crystal, symmetry, system, method, remark, V/N [A^3/atom], expt.
Cs2MoF5, P4/mmm, -, r2SCAN meta-GGA, not the ground state, 23.0, -
CrSi2, Fddd, -, DFT (PBEsol), -, 11.6, CrSi2 (P6422): volume = 12.02 Å³/atom (diffraction)
Y2PdCdAl4, Amm2, -, r2SCAN meta-GGA, -, 19.7, -
V3CN2, Ima2, -, DFT (PBEsol), -, 9.2, -
VWSe2Te2, P-6m2, -, r2SCAN+rVV10, -, 23.1, -
Cu7Sn, Fm-3m, -, HSE12, -, 13.3, -
LiScAlBiO6, R3, +3% [1-100] uniaxial strain, PET-OMat-S (machine-learned potential), -, 11.5, -
HgZn4S5, I-4, +1.6% biaxial strain in the (001) plane, Stillinger-Weber (force field), -, 21.0, -